We ran DFT-PBEsol on substitutional Li on the Mg site (Li_Mg) in tetragonal Bi2MgSrCs2 [P-4m2] (1 in 4) (remark: doubtful: the moment doesn't fit the electron count, so bands are partly filled on this k-mesh) and found that its total magnetic moment per cell is 0.772 Bohr magnetons and its largest local magnetic moment (spin contribution) is 0.078 Bohr magnetons.

We ran DFT-PBEsol on orthorhombic Mo2BC (100) [Cmcm] (7.7 Å film) and found that its WF is 4.47 eV.

We ran BLYP on substitutional Hf on the Mo site (Hf_Mo) in cubic CrMoV2 [Fm-3m] (1 in 8) (remark: doubtful: it includes the strain energy of another functional's geometry) and found that its energy of substitution is 1.08 eV.

We ran DFT-PBEsol on orthorhombic Cu2LuYC2 [Fmmm] and found that its atomic volume is 15.0 A^3/atom.

We ran DFT (LDA) on tetragonal KHI2 [I4/mcm] and found that its lowest Γ-point phonon frequency excluding acoustic modes (imaginary reported as negative) is 24.72 cm^-1.

When monoclinic Mn2As2O7 [C2/m] is calculated with DFT-r2SCAN (remark: not the ground state), the atomic volume is 12.6 A^3/atom. Experimentally, Mn2As2O7 (C2/m) has a volume of 12.57 Å³/atom (295 K, diffraction).

We ran LAK on hexagonal SnPb3Zr5 [P6_3/mcm] and found that its near-Fermi-level density of states (DOS, window half-width ≈ 0.4 eV) is 0.548 states/eV per atom.

When tetragonal ordered Ta5Ge2.5Si0.5 [I422] is calculated with PET-OMat-S (machine-learned potential), the incompressibility is 199 GPa.

When As substituting for Se in CsHg2InSe4 [I222] (1 in 16) is calculated with DFT-PBEsol, the theoretical electronic gap between occupied and empty levels is 0.548 eV.

We ran HSE03 on the (010) surface of Nb11Mo [Cmmm] (13.8 Å film) and found that its near-Fermi-level density of states (DOS, window half-width ≈ 0.2 eV) is 1.149 states/eV per atom.

When a neutral Ga monovacancy (V_Ga) (next to 3 As and 1 P) in orthorhombic ordered GaP0.6As0.4 [Imm2] (50-atom cell) is calculated with AK13 (remark: doubtful: the moment doesn't fit the electron count, so bands are partly filled on this k-mesh), the total magnetic moment per cell is 1.499 Bohr magnetons and the largest local magnetic moment (spin contribution) is 0.313 Bohr magnetons.

We ran PET-OMat-S (machine-learned potential) on orthorhombic CdAg2GeS4 [Pna2_1] and found that its heat of formation is -0.36 eV per atom.